{"compound": "LaGaAl", "space_group": "No. 12", "method": "r2SCAN meta-GGA", "avg. Im ε_inter for λ from 800 to 2500 nm": 38}
{"compound": "Mo", "space_group": "Pm-3n", "method": "r2SCAN meta-GGA", "shear modulus G [GPa]": 104, "elastic modulus [GPa]": 276, "Poisson's coefficient ν": 0.33, "volumetric mass density [g/cm^3]": 10, "K [GPa]": 268, "AU": 1.2, "experiment": "Mo (bcc, Im-3m): shear modulus = 116 GPa, Young's modulus = 330 GPa (293 K), Poisson's ratio = 0.293 (298 K); Mo (body-centred cubic, Im-3m): bulk modulus = 260.8 GPa (ultrasonic); Mo (cubic, Im-3m): density = 10.2 g/cm³"}
{"compound": "NaMg₂AlTe₄", "space_group": "No. 31", "method": "r2SCAN+rVV10", "3p-projected electron count per Al site in the occupied bands": 1.8, "5s-projected electron count per Te site in the occupied bands": 1.8, "occupied Te 5s band center relative to the valence band maximum [eV]": -10.03, "5p-projected electron count per Te site in the occupied bands": 5.0, "occupied Te 5p band center relative to the valence band maximum [eV]": -1.40}
{"compound": "AgAl₂", "space_group": "No. 59", "method": "r2SCAN meta-GGA", "L* value": 90, "CIELAB red-green coordinate a*": 2, "yellowness (b*)": -1, "chroma (C*ab)": 3}
{"compound": "Rb₄Mg₃H₁₀", "space_group": "No. 64", "method": "r2SCAN meta-GGA", "B0 [GPa]": 22}
{"compound": "C₁₄H₁₃NO₆Zn", "space_group": "No. 2", "method": "r2SCAN+rVV10", "mean atoms-in-molecules (AIM) basin volume for N [Å^3]": 12.9, "mean atoms-in-molecules (AIM) basin volume for H [Å^3]": 4.8, "mean atoms-in-molecules (AIM) basin volume for Zn [Å^3]": 10.0, "mean atoms-in-molecules (AIM) basin volume for C [Å^3]": 9.5, "mean atoms-in-molecules (AIM) basin volume for O [Å^3]": 16.4}
{"compound": "Ag₂CuPdCl₆", "space_group": "No. 1", "method": "r2SCAN+U+rVV10", "AFM–PM transition temperature TN [K]": 5.9, "MFA critical temperature Tc [K]": 8.3, "paramagnetic Curie–Weiss temperature [K]": 5.7, "magnon band width [meV]": 6.4, "maximum spin-wave velocity [km/s]": 1.6, "slowest spin-wave velocity vsw [km/s]": 0.51}
{"compound": "Sr₃P₁₄", "space_group": "No. 14", "method": "r2SCAN meta-GGA", "hydrostatic pressure coefficient of the energy gap [meV/GPa]": -86.3, "calculated change in band gap per unit volumetric strain [eV]": 2.09, "calculated V(∂Eg^dir/∂V) [eV]": 2.20, "K [GPa]": 24.2}
{"compound": "Ag2Ga2Al3", "space_group": "P-1", "method": "r2SCAN meta-GGA", "absorption cross section per particle volume (C_abs/V) for a small sphere immersed in water, 400 to 700 nm [μm²/μm³]": 6.9, "absorption cross section per particle volume (C_abs/V) for a small sphere immersed in water, 700 to 1350 nm [μm²/μm³]": 1.5}
{"compound": "CrTeS", "space_group": "R-3m", "method": "r2SCAN+rVV10", "Cr–S nearest-neighbor distance [Å]": 2.32, "Cr–Te nearest-neighbor distance [Å]": 2.78}
{"compound": "ScZrNi", "space_group": "No. 62", "method": "r2SCAN meta-GGA", "absorptive part of the interband relative permittivity at 0.5 eV": 51, "absorptive part of the interband relative permittivity at 0.75 eV": 29, "absorptive part of the interband relative permittivity at 1 eV": 26, "absorptive part of the interband relative permittivity at 1.25 eV": 28, "absorptive part of the interband relative permittivity at 1.5 eV": 25, "absorptive part of the interband relative permittivity at 2 eV": 17}
{"compound": "C₁₂H₈F₁₂I₂N₂", "space_group": "No. 2", "method": "r2SCAN+rVV10", "m* of holes at 9° from the a-axis [m0]": 20, "effective hole mass 22° away from the [011] direction [m0]": 47}